formula  symmetry  case  experiment  theory  remark  result
Ni3Sn2Sb2  Cm  -2.4% biaxial strain in the (001) plane, other dimensions held  -  GGA-PBE  -  calculated E_gap 0.00 eV
NbSiC₂  P4̄m2, No. 115  -  -  GGA-PBE  -  ab-plane ρ × λ 8.901 10⁻¹⁶ Ω m²; ρ × λ parallel to the c axis 13.36 10⁻¹⁶ Ω m²; arithmetic mean of the Voigt and Reuss shear moduli 47.03 GPa; modulus of elasticity (Hill average) 130.1 GPa; c11 323.1 GPa; c12 80.96 GPa
Y2CuS4  I4/mmm  on the lattice of Ce2CuS4  -  r²SCAN  doubtful  DOS near EF (about ±0.2 eV) 0.157 states/eV per atom
InLiO₂  R3̄m, No. 166  uniaxial strain ∥ [0001]: +1.5%  -  PBE+D3(BJ)  -  lowest q = 0 optical phonon frequency ν_opt (minus sign if imaginary) 117.4 1/cm
ZnCdS₂  R3m, No. 160  -  -  r²SCAN  -  electron band mass 0.17 m₀
SbAs  R3m, No. 160  -  band gap = 0 eV (metallic, no gap)  r²SCAN  -  calculated E_gap 0.00 eV
Pd3Sn  Pmmn  -0.8% biaxial strain in the (100) plane  unstrained Pd3Sn (Pm-3m): volume = 15.61 Å³/atom (diffraction)  GGA-PBEsol  -  volume per atom 15.6 Å^3/atom
KMn2Nb3O10  P4/mmm  -  -  PBE+U  -  E_f -2.57 eV/atom
SnSi2  Imma  -  -  GGA-PBE  doubtful  DOS near EF (about ±0.2 eV) 0.104 states/eV per atom
HfTiGe2Si2  C2  -  -  r²SCAN  -  volume per atom 15.9 Å^3/atom
GeSi₅N₈  I4̄, No. 82  +1% (001) biaxial strain  -  GFN1-xTB (tight binding)  -  ΔE vs. the undeformed cell 1.953 meV atom⁻¹; half-trace of the in-plane stress tensor (compression negative) 2.943 GPa
AlAs  -  -  volume = 22.67 Å³/atom (diffraction)  r²SCAN  -  volume per atom 22.9 Å^3/atom
HfN  Fm-3m  on the lattice of TiN  -  PBE+SOC  -  calculated E_gap 0.00 eV
rock-salt LaS  Fm-3m  -  -  GGA-PBEsol  -  DOS near EF (about ±0.2 eV) 0.542 states/eV per atom; mean Fermi velocity ⟨vF⟩ 7.302 10⁵ m/s
VBaO₂S  Pmm2, No. 25  -  -  GGA-PBEsol  -  magnetic moment 0.16 μB per atom
LuAlO3  I4/mcm  -  -  SevenNet-0+D3(BJ) (machine-learned potential)  -  E_f -3.42 eV/atom
SnS₂  -  two-dimensional crystal  -  HSE  -  calculated E_gap 1.60 eV
InTaSe4  P-6m2  -  -  r²SCAN+rVV10  doubtful: it includes the strain energy of another functional's geometry  E_f -0.51 eV/atom
cubic LaAlO₃  Pm3̄m, No. 221  -  -  r²SCAN+D3(BJ)-ATM+SOC  doubtful  hole effective mass mh* harmonically averaged over directions 0.910 m₀
Ga₂Ag₂SSe₃  P3m1, No. 156  -  -  optB88-vdW  -  DOS near EF (about ±0.2 eV) 0.671 states/eV per atom
Al₂Zr₂HfN₅  R3̄m, No. 166  -  -  GGA-PBEsol  -  density ρ 7.712 g/cc; average nearest-neighbor distance ⟨dNN⟩ 2.134 Å; cell length a 3.071 Å; unit-cell edge length c 38.36 Å; mean distance between the aluminum site and the 6 closest atoms 2.094 Å
ZrWC2  P-6m2  -  -  PET-OMat-S (machine-learned potential)  -  E_f -0.44 eV/atom
wurtzite InN  P63mc  +1.5% uniaxial strain along [1-100]  InN (F-43m): highest zone-centre phonon = 457 cm⁻¹ (film, Raman scattering)  LDA  without LO-TO splitting  top zone-centre optical mode 576 1/cm
CuGe₃Se₃Te  P4/mmm, No. 123  -  -  GGA-PBE  -  DOS near EF (about ±0.2 eV) 0.452 states/eV per atom
CdAgMg₂  Fm3̄m, No. 225  pressurized to 2 GPa  -  GGA-PBE  -  DOS near EF (about ±0.2 eV) 0.263 states/eV per atom; mean Fermi velocity ⟨vF⟩ 13.00 10⁵ m/s
InGa3As4  P-43m  -2.4% biaxial strain in the (001) plane  -  GGA-PBEsol  -  density ρ 5.543 g/cc; average nearest-neighbor distance ⟨dNN⟩ 2.461 Å; minimum first-shell coordination distance d_min of As 2.445 Å; maximum first-shell As–neighbour separation r_max 2.573 Å; lattice strain perpendicular to the (001) planes 2.266 %
antiperovskite MgCCo3  Pm-3m  no spin  -  GGA-PBE  -  volume per atom 10.7 Å^3/atom
VS₂  Pnnm, No. 58  -  -  LDA  doubtful: it includes the strain energy of another functional's geometry  E_f -0.99 eV/atom
SnAg₂BaS₄  I222, No. 23  +0.5% (001) biaxial strain  unstrained SnAg2BaS4 (I222): volume = 24.78 Å³/atom (diffraction)  GGA-PBEsol  -  volume per atom 24.3 Å^3/atom
Ga₇Pt₃  Im3̄m, No. 229  -  -  GGA-PBE  -  volume per atom 17.6 Å^3/atom
chalcopyrite BeSiN₂  -  -  -  GGA-PBE  -  calculated E_gap 3.56 eV
Hg4ZnSe5  R3m  -1% uniaxial strain along [0001]  -  GGA-PBE  -  calculated E_gap 0.00 eV